First-principles data

rhombohedral NiS₂O₆F₂ in R3̄
functional: r2SCAN+U+rVV10
sliding energy barrier: 5.07 meV/Å²

triclinic Cu₄In₃AlSe₈ in P1
functional: HSE
calculated band gap: 1.1 eV
measured: CuIn0.75Al0.25Se2 (alloy, I-42d): band gap 1.25 eV (film, long-wavelength edge of solar-cell quantum efficiency)

cubic Ta₃Zn₃N in Fd3̄m, neutral N vacancy
functional: r²SCAN
net moment change per monovacancy (ΔM_vac): 0.00 μ_B

triclinic Ti₈O₁₅ in P1̄
functional: r2SCAN+U
elastic shear modulus: 96 GPa
modulus of elasticity in tension: 248 GPa

orthorhombic Y₁₆Hf₈ON₂₃ in Immm, ISPIN = 1
functional: r²SCAN
mass density: 8.23 g/cm^3
E_coh per atom: 6.79 eV/atom
total DOS at the Fermi energy: 0.192 per eV per atom

rhombohedral Ti₂CN in R3̄m
functional: GGA-PBEsol
elastic shear modulus: 208 GPa
modulus of elasticity in tension: 502 GPa
measured: Ti2CN (alloy, Fm-3m): Young's modulus 430 GPa (sound velocity)

monoclinic Ca₂Cu₂HfS₅ in C2/m
functional: HSE
calculated minimum direct band gap: 1.22 eV
calculated E_g^SOC: 0.97 eV

monoclinic CaV₂O₆(1 1 0) slab in C2/m
functional: r²SCAN
surface energy γ: 0.6 J m⁻²

tetragonal Ti₆Al₇ in P4/m
functional: r²SCAN
E_form: -0.4 eV/atom

ZnIn2SiAs4 in I-42m
functional: r2SCAN+rVV10
bulk elastic modulus: 68 GPa

PrCrGe3 in P63/mmc
functional: r²SCAN
mass density: 7.00 g/cm^3
energy relative to the most stable decomposition products: 46 meV/atom
total DOS at the Fermi energy: 0.24 per eV per atom

trigonal Pd₆S in P3̄1c
functional: r2SCAN+rVV10
mean atomic volume: 15 Å³ per atom

Cr3Si-type Mo₃Si(2 1 0) slab
functional: r2SCAN+rVV10
surface energy γ: 3.2 J m⁻²

orthorhombic ZnSnN₂ in Pna2₁, Si-on-Sn substitution
functional: the study of a defect (r2SCAN, against HSE06's band edges)
defect formation energy at mid-gap under the most favorable growth conditions: 0.62 eV
E_form (lowest-energy defect site, midgap E_F, growth conditions favouring the defect): 0.62 eV

tetragonal LiZn₁₂ in I4/mmm
functional: r²SCAN
mass density: 6.75 g/cm^3
energy relative to the most stable decomposition products: 36 meV/atom
E_coh per atom: 1.51 eV/atom
total DOS at the Fermi energy: 0.34 per eV per atom

tetragonal La₂O₂Te in I4/mmm
functional: r2SCAN+rVV10
mean atomic volume: 22 Å³ per atom
measured: volume 22.26 Å³/atom (diffraction)